formula & symmetry & system & measured & functional & remark & atomic volume [Å³ per atom] \\
\hline
ScCu2Zn & Fm-3m & - & - & mBEEF & - & 15 \\
Al1 In3 P2 Sb2 & #8 & - & - & SevenNet-0 (machine-learned potential) & - & 30 \\
Pb2SnSiP4 & I-4 & - & - & HSE06 & - & 25 \\
purple plague (AuAl2) & Fm-3m & +1% uniaxial strain along [110] & unstrained AuAl2 (Fm-3m): volume 18.00 Å³/atom (diffraction) & PBEsol & - & 18 \\
C$_{16}$H$_{11}$IO & #1 & - & - & r²SCAN+D3(BJ) & - & 11 \\
Hf7 Te1 & #225 & - & - & MACE-MPA-0 (machine-learned potential) & - & 22 \\
Ag1 Co6 & #12 & - & - & PBEsol & - & 11 \\
Au2 Co1 Sn1 & #225 & - & - & optPBE-vdW & not the ground state & 18 \\
RbMgCrCl6 & P312 & spins ferromagnetic & - & r2SCAN & - & 28 \\
Ag2 Ge1 Mg1 Te4 & #1 & - & - & HSE06 & - & 32 \\
C1 Hf2 Sb1 & #194 & - & - & SevenNet-0 (machine-learned potential) & - & 17 \\
Ag1 Co2 In4 Ti4 & #10 & +1.2% (001) biaxial strain & - & PBEsol & - & 17 \\